{"compound": "B5N3PAs", "space_group": "Imm2, #44", "system": "at a pressure of 8 GPa", "method": "HSE", "calculated smallest direct gap [eV]": 1.224}
{"compound": "CoTe5", "space_group": "P2/m, #10", "method": "HISS", "remark": "doubtful: it relaxed to a cell whose proportions differ from the given one's by over 8%; without LO-TO splitting", "top optical phonon [cm-1]": 247}
{"compound": "ordered Ta0.5Nb0.5Co2Al3", "space_group": "I4/mmm, #139", "method": "r²SCAN", "lowest optical phonon at the zone centre (negative if imaginary) [cm⁻¹]": 124.8}
{"compound": "CuCdGaS3", "space_group": "Cm", "method": "GGA-PBEsol", "shear modulus (Hill average) [GPa]": 27.75, "Young's modulus (Hill average) [GPa]": 74.27, "Poisson's ratio (Hill average)": 0.338, "longitudinal speed of sound in a polycrystal [km/s]": 4.924, "transverse speed of sound in a polycrystal [km/s]": 2.436}
{"compound": "ordered Sc0.5Ga0.5N", "space_group": "Cmmm, #65", "method": "GGA-PBEsol", "remark": "without LO-TO splitting", "top optical phonon [cm-1]": 632}
{"compound": "W3Ti2C5", "space_group": "Amm2, #38", "method": "MACE-MPA-0 (machine-learned potential)", "bulk modulus [GPa]": 353}
{"compound": "MgCsAs", "space_group": "P4/nmm, #129", "method": "r²SCAN", "remark": "doubtful: two programs disagree under PBEsol", "lattice thermal conductivity along the c axis at 300 K [W/(m K)]": 0.770}
{"compound": "wurtzite BP", "space_group": "P63mc", "system": "+1.5% biaxial strain in the (10-10) plane", "method": "PBEsol+D3(BJ)", "volume [Å³/atom]": 11.8, "experimental value": "unstrained BP (F-43m): volume = 11.77 Å³/atom (diffraction)"}
{"compound": "Sn2NiInPd", "space_group": "P3m1, #156", "system": "same cell size and shape as PdAuNiSn2", "method": "rMS-RPBEl", "density of states within about 0.2 eV of the Fermi level [states/eV per atom]": 0.483}
{"compound": "AgLi2AsS4", "space_group": "I-42m, #121", "method": "r²SCAN", "mean electron mass [m_e]": 0.62}
{"compound": "La2Zn3", "space_group": "P-3m1", "system": "on the lattice of Sr2Zn3", "method": "r²SCAN", "phonon-limited resistivity at 300 K [μΩ cm]": 76.3}
{"compound": "GaPS2TeSe", "space_group": "P1, #1", "method": "r²SCAN", "hole mass (harmonic mean over directions) [m_e]": 0.698}
{"compound": "AgCu3Cl4", "space_group": "I-42m, #121", "method": "PBEsol+D3", "hole mass (harmonic mean over directions) [m_e]": 1.214}
{"compound": "ZnPSe2S", "space_group": "P-1, #2", "method": "rVV10", "mean electron mass [m_e]": 0.18}
{"compound": "YSc3Pd4", "space_group": "P4/mmm", "method": "r²SCAN", "energy of formation [eV/atom]": -0.91}
{"compound": "CdHfN2", "space_group": "P3m1", "method": "SevenNet-0 (machine-learned potential)", "lowest optical phonon at the zone centre (negative if imaginary) [cm⁻¹]": 55.52}
{"compound": "Pb3SnGe4Si4", "space_group": "P1, #1", "method": "WC", "remark": "doubtful: it includes the strain energy of another functional's geometry", "energy of mixing from SnGeSi and PbGeSi in the C2/m structure [meV/atom]": 3.876}
{"compound": "Ba2ZnWO6", "space_group": "Fm-3m", "method": "HSE06+BSE", "binding energy of the lowest direct exciton [eV]": 0.925, "energy of the lowest bright exciton [eV]": 4.110, "refractive index at 589 nm with excitons": 2.276}
{"compound": "RhLaF6", "space_group": "R-3, #148", "method": "SevenNet-0 (machine-learned potential)", "shear modulus (Hill average) [GPa]": 12.56, "Young's modulus (Hill average) [GPa]": 29.17, "elastic constant C11 [GPa]": 26.16, "elastic constant C12 [GPa]": -1.44, "elastic constant C13 [GPa]": 14.00, "elastic constant C33 [GPa]": 42.53}
{"compound": "Al5Ag3", "space_group": "Fmm2, #42", "method": "TM", "remark": "doubtful", "density of states within about 0.2 eV of the Fermi level [states/eV per atom]": 0.361}
{"compound": "SnScMg2", "space_group": "P4/mmm, #123", "system": "under biaxial strain of -1.2% in the (001) plane", "method": "vdW-DF-cx", "density of states within about 0.2 eV of the Fermi level [states/eV per atom]": 0.372, "mean Fermi velocity [10⁵ m/s]": 6.394, "energy relative to the unstrained cell [meV/atom]": 3.023, "mean in-plane stress, positive in tension [GPa]": -1.855}
{"compound": "delafossite CoPdO2", "method": "r²SCAN", "remark": "doubtful: two programs disagree under PBEsol", "Drude plasma energy (along c) [eV]": 0.269, "resistivity times mean free path, ρλ (along c) [10⁻¹⁶ Ω m²]": 4496, "experimental value": "plasma energy = 0.285 eV (along c, at room temperature, from a fit to reflectance spectra, on a single crystal)"}
{"compound": "RuLaSi3", "space_group": "I4mm, #107", "method": "HSE12s", "lowest optical phonon at the zone centre (negative if imaginary) [cm⁻¹]": 143.6}
{"compound": "LuLa3O6", "space_group": "P3m1, #156", "system": "at a pressure of 15 GPa", "method": "CHGNet 0.3.0 (machine-learned potential)", "volume [Å³/atom]": 14.1}